Task: estimate the N12 result for ordered CdSe₀.₁₂₅Te₀.₈₇₅ (space group P4̄2m, No. 111).
Answer: calculated energy band gap 0.6 eV

Task: estimate the DFT-r2SCAN result for Ag2CuPSe4 (space group I-4).
Answer: calculated energy band gap 0.6 eV

Task: estimate the DFT-HSE06 result for TlCs₂Cl₃ (space group Immm, No. 71) ((001) in-plane biaxial strain of -0.75%).
Answer: calculated energy band gap 5.0 eV

Task: estimate the r2SCAN+D3(BJ) result for BiZnI (space group Cmcm, No. 63) (ε_[001] = +1.6%, uniaxial) (remark: doubtful: the gap is so narrow that the bands may be crossed or inverted).
Answer: calculated energy band gap 0.1 eV

Task: estimate the rVV10 result for WNbS₂Te₂ (space group P6̄m2, No. 187).
Answer: calculated energy band gap 0.0 eV

Q: What does DFT-HSE06 give for triclinic magnesium pyrovanadate (-3% biaxial strain parallel to (010), zero out-of-plane strain)?
A: The calculated energy band gap is 4.3 eV.

Task: estimate the evGW0@PBEsol result for perovskite potassium zinc fluoride (space group Pm3̄m, No. 221).
Answer: calculated energy band gap 8.4 eV

Task: estimate the HISS result for Ag₃Zn₄ (space group I4/mmm, No. 139).
Answer: calculated energy band gap 0.0 eV

Q: What does DFT-HSE06 give for ordered Ge₀.₂₅Si₀.₇₅ (space group P4̄m2, No. 115) (ε_[100] = +2.4%, uniaxial)?
A: The calculated energy band gap is 0.9 eV.

Q: What does DFT-r2SCAN give for NbTi₂Si₂ (space group P4/mbm, No. 127) (ε_[110] = +1.5%, uniaxial)?
A: The calculated energy band gap is 0.0 eV.

Q: What does DFT-HSE06 give for HgZnCuBO₄ (space group I4̄, No. 82)?
A: The calculated energy band gap is 0.0 eV.

Q: What does DFT-HSE06 give for Zn₂Ba₂AsSbF₂ (space group P4mm, No. 99) (ε_[100] = -0.5%, uniaxial)?
A: The calculated energy band gap is 0.6 eV.

Q: What does M06-HF give for KRbMg2As2 (space group P4mm)?
A: The calculated energy band gap is 5.6 eV.

Task: estimate the HSE12s result for Cu₄KP₃ (space group R3̄m, No. 166).
Answer: calculated energy band gap 0.0 eV

Q: What does HSEsol give for zirconium diselenide (ZrSe₂) (space group P2₁/m, No. 11) (lattice parameters set to ZrS₂ values)?
A: The calculated energy band gap is 0.6 eV.
Measurements on unstrained ZrSe2 (P-3m1) find a band gap of 1.18 eV.

Task: estimate the DFT-r2SCAN result for SnMgCuAgTe₄ (space group I4̄, No. 82).
Answer: calculated energy band gap 0.3 eV

Task: estimate the MS2 result for Ag₂LiSbS₄ (space group I4̄, No. 82).
Answer: calculated energy band gap 1.1 eV

Q: What does DD-PBE0 give for germanium dioxide (GeO₂) (space group I4₁/amd, No. 141)?
A: The calculated energy band gap is 5.2 eV.
In the lab, GeO2 (amorphous) shows an optical gap of 5.63 eV.

Task: estimate the rMS-RPBEl result for Pb₃SnC₂Ge₂ (space group Pmm2, No. 25) ((001) in-plane biaxial strain of -0.8%).
Answer: calculated energy band gap 0.0 eV

Task: estimate the GW (G0W0@r2SCAN) result for Ti2IrRhSb2 (space group P-4m2).
Answer: calculated energy band gap 1.3 eV

Q: What does DFT (LDA) give for ordered GaTe₀.₁₂₅Se₀.₈₇₅ (space group P3m1, No. 156)?
A: The calculated energy band gap is 0.5 eV.

Task: estimate the DFT-r2SCAN result for AlIn₃NP₃ (space group Cm, No. 8) (+5.4% shear deformation between [001] and [010]).
Answer: calculated energy band gap 0.0 eV

Task: estimate the DFT-r2SCAN result for Mn₃CrTa₂ (space group R3̄m, No. 166) (remark: doubtful).
Answer: calculated energy band gap 0.0 eV

Task: estimate the DFT-r2SCAN result for WMgSrBaO₆ (space group F4̄3m, No. 216).
Answer: calculated energy band gap 3.3 eV